Calculated properties

1. cubic Be<sub>4</sub>Ni<sub>3</sub>Pd in Im-3m: r2SCAN atomic volume 9.4 Å³/atom
2. cubic AsNa<sub>3</sub>S<sub>3</sub> in P2<sub>1</sub>3: r2SCAN atomic volume 22.2 Å³/atom [observed: volume 22.45 Å³/atom (diffraction)]
3. K2As2P in C2/m: PBE atomic volume 32.1 Å³/atom
4. tetragonal O<sub>5</sub>Ta<sub>2</sub> in I-4: r2SCAN atomic volume 13.7 Å³/atom [observed: O5Ta2 (Pmmm): volume 12.73 Å³/atom (diffraction)]
5. rhombohedral AlCa<sub>2</sub>NbO<sub>6</sub> in R-3: r2SCAN atomic volume 11.1 Å³/atom
6. orthorhombic LiN in Immm: r2SCAN atomic volume 9.0 Å³/atom
7. hexagonal In<sub>2</sub>Se<sub>4</sub>Zn in P6<sub>3</sub>mc: HSE06+D3 atomic volume 25.3 Å³/atom [observed: In2Se4Zn (I-4): volume 26.60 Å³/atom (diffraction)]
8. trigonal NbTc<sub>3</sub>Zr<sub>2</sub> in P-3m1: r²SCAN+rVV10 atomic volume 16.9 Å³/atom
9. orthorhombic AlCZr<sub>3</sub> in Cmcm: r2SCAN atomic volume 18.2 Å³/atom
10. tetragonal BBr<sub>4</sub>Na in I-42m: r²SCAN+rVV10 atomic volume 27.1 Å³/atom
11. monoclinic Ga<sub>2</sub>LiNaTe<sub>4</sub> in C2: r²SCAN+rVV10 atomic volume 31.6 Å³/atom
12. RbIrS2 in R-3m: r2SCAN atomic volume 21.1 Å³/atom
13. trigonal CuLuS<sub>2</sub> in P3m1: r2SCAN atomic volume 19.4 Å³/atom [observed: CuLuS2 (Pnma): volume 20.06 Å³/atom (diffraction)]
14. monoclinic F<sub>8</sub>Hf<sub>7</sub>O<sub>10</sub> in P2<sub>1</sub>/m: HSE06 atomic volume 13.5 Å³/atom
15. monoclinic AuBiO<sub>2</sub> in C2/c: r2SCAN atomic volume 19.1 Å³/atom
16. La2URu3 in P63/mmc: PBEsol atomic volume 20.1 Å³/atom